{"compound": "BaSrGa2", "space_group": "P2/m", "system": "P-1 order with 56% unlike pairs", "method": "r²SCAN", "mean nearest-neighbour distance [Å]": 2.979}
{"compound": "Nb2PbLi2O7", "space_group": "#139", "method": "r²SCAN", "ρ [g/cm³]": 6.085, "mean nearest-neighbour distance [Å]": 2.035, "unit-cell parameter a [Å]": 3.973, "cell length c [Å]": 17.94, "average Pb-site bond length (12 nearest neighbors) [Å]": 2.800}
{"compound": "Mn2Hg2SeTe3", "space_group": "P3m1", "method": "GGA-PBEsol", "N(E) within ~0.2 eV of E_F [states/eV per atom]": 0.226, "spin polarization near E_F [%]": -57.82, "largest on-site spin moment [μB]": 4.155}
{"compound": "Sb2S2Te", "space_group": "#139", "method": "r²SCAN", "volume per atom [A^3/atom]": 26}
{"compound": "Co8W3Mo", "space_group": "#115", "method": "GGA-PBEsol", "net magnetization [μB/atom]": 0.1}
{"compound": "Ga2ZnBaGe", "space_group": "#22", "system": "I-4m2 atomic arrangement", "method": "r²SCAN", "calculated E_gap [eV]": 0.0}
{"compound": "pyrochlore V2Y2O7", "system": "at p = 4.5 GPa", "method": "r²SCAN", "remark": "doubtful", "N(E) within ~0.4 eV of E_F [states/eV per atom]": 0.244}
{"compound": "AgCu3Zn4", "space_group": "P4/mmm", "method": "PET-OMat-S (machine-learned potential)", "remark": "without LO-TO splitting", "highest phonon wavenumber at q = 0 (without LO–TO splitting) [cm^-1]": 202}
{"compound": "P2Se5", "space_group": "#12", "method": "r2SCAN+D3(BJ)", "remark": "doubtful: it includes the strain energy of another functional's geometry", "ΔH_f [eV/atom]": 0.0}
{"compound": "cubic K3ScF6", "space_group": "Fm-3m", "method": "rSCAN", "volume per atom [A^3/atom]": 18}
{"compound": "Sn4SrSe4S", "space_group": "#71", "method": "PET-OMat-S (machine-learned potential)", "remark": "without LO-TO splitting", "highest phonon wavenumber at q = 0 (without LO–TO splitting) [cm^-1]": 192}
{"compound": "MoP2", "space_group": "Cmc21", "system": "at 9 GPa", "method": "r²SCAN", "N(E) within ~0.2 eV of E_F [states/eV per atom]": 0.150}
{"compound": "anti-CdCl2-type Cs2O", "system": "(0001) biaxial strain, ε = +1.5%", "method": "PET-OMat-S (machine-learned potential)", "remark": "without LO-TO splitting", "highest phonon wavenumber at q = 0 (without LO–TO splitting) [cm^-1]": 252}
{"compound": "ZnHg2Pb2Te5", "space_group": "#119", "system": "keeping the Cd2Hg2ZnTe5 lattice", "method": "mTASK", "calculated minimum vertical band gap [eV]": 1.309}
{"compound": "C6Al2Cl10N2S4", "space_group": "#2", "method": "DD-RSH-CAM", "calculated E_gap [eV]": 2.4}
{"compound": "UGeS", "space_group": "#139", "method": "GGA-PBEsol", "shear sound speed (polycrystalline) [km s⁻¹]": 2.746, "Θ_D (elastic) [K]": 341.1}
{"compound": "SnGe2SiSe8", "space_group": "#81", "method": "GGA-PBEsol", "ΔH_f [eV/atom]": -0.3}
{"compound": "CsClF", "space_group": "#139", "method": "PBEsol+D3", "volume per atom [A^3/atom]": 28}
{"compound": "Ga5FeTa", "space_group": "#123", "system": "(001) biaxial strain, ε = -1.5%", "method": "PET-OMat-S (machine-learned potential)", "strain-induced change in total energy [meV atom⁻¹]": 4.203, "half-trace of the in-plane stress tensor (compression negative) [GPa]": -2.906}
{"compound": "HfTiC", "space_group": "P4/nmm", "method": "SCAN+rVV10", "ΔH_f [eV/atom]": -0.4}
{"compound": "InGaP2", "space_group": "R3m", "system": "R3m order with 12% unlike pairs", "method": "GGA-PBEsol", "calculated E_gap [eV]": 0.6, "measured": "InGaP2 (alloy, F-43m): band gap = 1.9 eV (295 K)"}
{"compound": "CdPbSTe", "space_group": "#160", "system": "(0001) biaxial strain, ε = -3%", "method": "HSE", "calculated E_gap [eV]": 0.4}
{"compound": "Al8Fe4Ti", "space_group": "#139", "system": "at p = 5 GPa", "method": "MACE-MPA-0 (machine-learned potential)", "volume per atom [A^3/atom]": 13}
{"compound": "CaCu2As2", "space_group": "P4/nmm", "method": "r²SCAN", "reflectance at 589 nm [%]": 32.66, "n(589 nm)": 3.088, "n(193 nm)": 1.961, "optical extinction coefficient at a wavelength of 193 nm": 1.990}
{"compound": "SnGeSi4N8", "space_group": "#6", "method": "HSE06@PBE", "calculated E_gap [eV]": 4.3}
{"compound": "NiCo", "space_group": "#12", "method": "GGA-PBEsol", "N(E) within ~0.2 eV of E_F [states/eV per atom]": 1.045, "Fermi velocity averaged over the Fermi surface [10⁵ m/s]": 2.802, "spin polarization near E_F [%]": -70.84, "largest on-site spin moment [μB]": 1.699, "relative energy E_rel (reference: P4/nmm structure) [meV atom⁻¹]": 6.99, "measured": "NiCo (Fm-3m): ordered moment = 1.8 μB (for Co, neutron diffraction)"}
{"compound": "antifluorite ReK2Cl6", "space_group": "#225", "system": "uniaxial strain ∥ [001]: +1.5%", "method": "GGA-PBEsol", "remark": "not the ground state", "net magnetization [μB/atom]": 0.3}
{"compound": "AlW3", "space_group": "#123", "method": "r²SCAN", "N(E) within ~0.2 eV of E_F [states/eV per atom]": 0.649}
{"compound": "Cu4AgDy", "space_group": "#216", "method": "PBEsol+SOC", "calculated E_gap [eV]": 0.0}
{"compound": "Ga2Al5P6As", "space_group": "#160", "system": "at p = 3 GPa", "method": "GGA-PBEsol", "volume per atom [A^3/atom]": 20}
{"compound": "PbMgP2", "space_group": "#122", "system": "+2.4% [001] uniaxial strain, lateral dimensions fixed", "method": "r2SCANh", "calculated E_gap [eV]": 1.1}
{"compound": "HfS2", "space_group": "#227", "method": "HSEsol", "calculated E_gap [eV]": 1.2, "measured": "HfS2 (CdI2-type layered hexagonal, P-3m1): band gap = 2.01 eV (single crystal, 300 K, optical absorption)"}